DFT results

When ZrTaTi6Si8 [Pmm2] (at 12 GPa) is calculated with DFT-r2SCAN, the volume is 13.9 Å³/atom.

We ran MACE-MPA-0 (machine-learned potential) on tetragonal Ba₃HfSnO₇ [I4mm, #107] and found that its bulk modulus is 118 GPa.

We ran PET-OMat-S (machine-learned potential) on trigonal ordered In₀.₅Ga₀.₅N [P3m1, #156] (remark: without LO-TO splitting) and found that its highest zone-center phonon is 621 cm-1.

When rhombohedral Ti₃HfCAs₃ [R3m, #160] is calculated with DFT-PBE, the volume is 16.1 Å³/atom.

When hexagonal Mo [P6₃/mmc, #194] (6 GPa) is calculated with DFT-PBEsol, the density of states within about 0.2 eV of the Fermi level is 1.248 states/eV per atom and the mean Fermi velocity is 5.314 10⁵ m/s.

We ran DFT (LDA) on Na3CuO3 [P42/mnm] (+1.5% biaxial strain in the (110) plane, other dimensions held) (remark: doubtful) and found that its electron effective mass is 2.20 m_e.

When cubic Ni₂AuPb [Fm3̄m, #225] (cell parameters taken from Ni₂AuSn) is calculated with DFT-PBEsol, the magnetic moment is 0.00 μB/atom.

We ran MACE-MPA-0 (machine-learned potential) on cubic FeCoAl₂ [Fm3̄m, #225] and found that its shear modulus (Hill average) is 120.9 GPa, its Young's modulus (Hill average) is 296.1 GPa, its elastic constant C11 is 297.6 GPa, its elastic constant C12 is 119.9 GPa, its elastic constant C44 is 148.6 GPa and its Poisson's ratio (Hill average) is 0.225.

We ran GW (G₀W₀@PBE) on CdZnS2 [P63mc] (+2% biaxial strain in the (10-10) plane) and found that its calculated smallest direct gap is 2.101 eV.

When Pt6BiSb [I4mm] is calculated with DFT-PBE (remark: doubtful), the density of states within about 0.2 eV of the Fermi level is 0.253 states/eV per atom.

When monoclinic MgZn₂Te₃ [Cm, #8] (ε = +3% along [100], all other strain components zero) is calculated with PBEsol0, the calculated smallest direct gap is 2.593 eV.

Experimentally, GaP (F-43m) has a volume of 20.24 Å³/atom (diffraction). We ran RPBE on NaCl-type GaP and found that its volume is 17.7 Å³/atom.

When TiO₂(B) ((001) biaxial strain, ε = +0.8%) is calculated with Buckingham (force field), the energy relative to the unstrained cell is 1.779 meV/atom and the mean in-plane stress, positive in tension is 2.938 GPa.

We ran DFT-PBE on cubic perovskite MgSnO₃ (remark: without LO-TO splitting) and found that its highest zone-center phonon is 755 cm-1.

When NiPt [P3m1] (+1.6% biaxial strain in the (11-20) plane, other dimensions held) is calculated with MEAM (force field), the energy relative to the unstrained cell is 10.12 meV/atom and the mean in-plane stress, positive in tension is 7.319 GPa.

Experimentally, CdVO3 (Pnma) has a = 14.301, b = 3.598, c = 5.204 Å (diffraction, on the paper's own axes). When orthorhombic CdVO₃ [Pnma, #62] is calculated with PBE+U, the lattice constant a is 14.65 Å, the lattice constant b is 3.627 Å and the lattice constant c is 5.356 Å.

When monoclinic WGeSn [C2/m, #12] is calculated with DFT-r2SCAN, the formation energy is 0.34 eV/atom.

We ran PW91 on monoclinic ordered W₀.₂₅Mo₀.₇₅ [P2/m, #10] and found that its density of states within about 0.2 eV of the Fermi level is 0.581 states/eV per atom.

When MgZnO2 (alloy, P63mc) is measured, the band gap is 4.5 eV (film). We ran HSE06@PBE on MgZnO2 [R-3m] (+2.4% biaxial strain in the (0001) plane, other dimensions held) and found that its calculated smallest direct gap is 4.405 eV.

We ran DFT-r2SCAN on cubic LiPd₂Ga [Fm3̄m, #225] (cell parameters taken from LiPd₂Sn) (remark: without LO-TO splitting) and found that its highest zone-center phonon is 319 cm-1.

We ran rSCAN on tetragonal GaAl₂P₃ [I4̄m2, #119] ((100) biaxial strain, ε = -1%) and found that its volume is 20.2 Å³/atom.

We ran PBE+D3(BJ) on ZrPtS4 [P2/m] (+3% uniaxial strain along [001]) (remark: without LO-TO splitting) and found that its highest zone-center phonon is 334 cm-1.

We ran DFT-PBEsol on tetragonal MnFeCo₆ [P4/mmm, #123] and found that its density of states at the Fermi level is 1.710 states/eV per atom, its spin polarisation near the Fermi level is 14.08 % and its largest spin moment on one atom is 2.418 μB.

When unstrained TaC (Fm-3m) is measured, the volume is 11.04 Å³/atom (diffraction). When rock-salt TaC ([111] axis strained uniaxially by -1%) is calculated with DFT-PBE, the volume is 11.2 Å³/atom.